DFT results

HSE06 predicts that vacancy-ordered double perovskite Cs₂PtCl₆ has a calculated lowest direct bandgap of 3.434 eV. Experiment gives it an optical gap of 2.16 eV (powder). HSE06 gives Zr₄S₂SeTe₅ (Pm) (remark: doubtful: the step to a band edge, which was taken from another method's bands, may not hold here) a calculated lowest direct bandgap of 0.538 eV. PBE0@PBE predicts that h-BN (P63/mmc) (started as P63/mmc) has a calculated lowest direct bandgap of 5.518 eV. Measurements on BN (hexagonal (layered), P63/mmc) find a smallest direct gap of 6.42 eV (film, 300 K, photocurrent excitation spectroscopy). PBEsol predicts that low cristobalite (SiO₂) ([110] axis strained uniaxially by +2%) has a calculated lowest direct bandgap of 5.505 eV. As measured, unstrained SiO2 (P42/mnm) has an optical gap of 8.75 eV (single crystal, 290 K, optical absorption threshold). HSE06@PBE predicts that CsKH6PbO6 (R3) has a calculated lowest direct bandgap of 3.840 eV. GW (G0W0 from PBE) predicts that LiCaP (P-62m) (+1% (0001) biaxial strain) has a calculated lowest direct bandgap of 2.540 eV. LDA gives ZrSiC₂ (P3m1) (+3% strain along [1-100], no Poisson relaxation) a calculated lowest direct bandgap of 0.759 eV. PBE gives InAl₂BN₄ (P3m1) a calculated lowest direct bandgap of 1.078 eV. rev-vdW-DF2 gives YSc₄InN₆ (Amm2) (+2.4% (001) biaxial strain) a calculated lowest direct bandgap of 1.052 eV. r²SCAN+D3(BJ)-ATM gives trigonal Te (P3₁21) a calculated lowest direct bandgap of 0.414 eV. Experiment gives it a band gap of 0.34 eV (300 K). rVV10 gives orthorhombic GeS (Pnma) a calculated lowest direct bandgap of 1.340 eV. In experiments on it, the smallest direct gap is 1.59 eV (single crystal, 295 K, photoreflectance). PBEsol predicts that SrCaSn2O6 (Fm-3m) has a calculated lowest direct bandgap of 1.601 eV. HSEsol predicts that Na₃InF₆ (Fm-3m) has a calculated lowest direct bandgap of 6.957 eV. PBEsol gives Sc₃In₂N₅ (R-3m) (+0.8% (0001) biaxial strain) a calculated lowest direct bandgap of 1.213 eV. PBE+D3(BJ) gives WMo₃S₈ (Imm2) a calculated lowest direct bandgap of 1.497 eV. LDA predicts that ZrTiO₄ (Cmmm) (-0.5% (001) biaxial strain) has a calculated lowest direct bandgap of 2.171 eV. Experimentally, unstrained ZrTiO4 (alloy, Pbcn) has a band gap of 3.65 eV (diffuse reflectance at room temperature).